Compound; Space group; System; Theory; Remark; Average volume per atom [Å³/atom]; observed
SnSi₇; P3m1; -2.4% strain applied along the [1-100] axis; PBEsol; -; 21.3; -
SrRhP; P-6m2; -; AM05; -; 21.0; -
CoNi3Si8; Pm-3m; -1.5% uniaxial strain along [110]; LDA; -; 12.5; -
Ta₂WSiC₄; P3m1; biaxial ε∥ = +1.6%, (0001) plane; r2SCAN; -; 13.1; -
ZrTiSi; I4/mmm; -; PET-OMat-S (machine-learned potential); -; 17.6; -
MgGa2; Fd-3m; -; r2SCAN+D3(BJ); -; 18.2; MgGa2 (P63/mmc): volume 19.01 Å³/atom (diffraction)
AgCuMn₂O₄; P-6m2; -; r2SCAN; not the ground state; 11.9; -
Mg₂Cd₂TeS₃; Pm; -; r2SCAN; -; 27.5; -
SnPtS2Te2; P3m1; +1% biaxial strain in the (0001) plane; r2SCAN+D3(BJ); -; 25.3; -
Ca₂Rh₂Hg; Immm; -; HSE06; -; 21.6; -
NaLiBe₂As₂; P-3m1; -; MACE-MPA-0 (machine-learned potential); -; 17.2; -
Al₈P₇As; F-43m; -; PET-MAD-S 1.6+D3(BJ) (machine-learned potential); -; 20.5; -
MgCd₇SSe₇; P3m1; -; PET-OMAD-S (machine-learned potential); -; 27.5; -
NiSiP₂; C2; -; r2SCAN; -; 16.7; -
HgIn₂SnI₄; C2/m; -; MACE-MPA-0 (machine-learned potential); -; 40.9; -
Hf₂SSe₂Te; P3m1; +1.5% strain applied along the [11-20] axis; rVV10; -; 26.5; -
YCo4Ga; F-43m; -1% uniaxial strain along [001]; PBEsol; -; 13.2; -
Au₂CdZn; P4/mmm; -; LDA; -; 16.3; -
CaZrBi₂; R-3m; +2.4% strain applied along the [1-100] axis; PBEsol; -; 29.1; -
YCuAg₃Zn₂; Fmm2; -; PET-OMat-S (machine-learned potential); -; 17.7; -
Mg5ZnTe6; P-31m; -; OFR2; -; 25.1; -
ZrNi4In; F-43m; -; MS-B86bl; -; 13.5; -
Cr3W5; Im-3m; -; PBEsol; -; 14.1; -
LaPdO₄; P-1; -; HSE06; -; 14.2; -
SnSi6C; P-42m; -2.4% biaxial strain in the (001) plane; HSEsol; -; 17.8; -
bismuth thiochloride; P3m1; -; SevenNet-0+D3(BJ) (machine-learned potential); -; 27.6; BiSCl (Pnma): volume 25.79 Å³/atom (diffraction)
2H delafossite silver aluminium oxide; -; biaxial ε∥ = +1%, (0001) plane; PBEsol; -; 11.1; unstrained AgAlO2 (P63/mmc): volume 11.09 Å³/atom (diffraction)
BaAu2SnTe4; I222; -; GAM; doubtful: it relaxed to a cell whose proportions differ from the given one's by over 8%; 40.1; -
AuZn₂AlTe₄; I-42m; -; PET-OMat-S (machine-learned potential); -; 30.2; -
NbRuSi₂; P4/nmm; -; r2SCAN; -; 14.9; -
scandium orthotantalate; C2/c; -; PBEsol; -; 10.9; -
SrCa₃S₄; P4/mmm; +1.5% strain applied along the [110] axis; r2SCAN; -; 24.6; -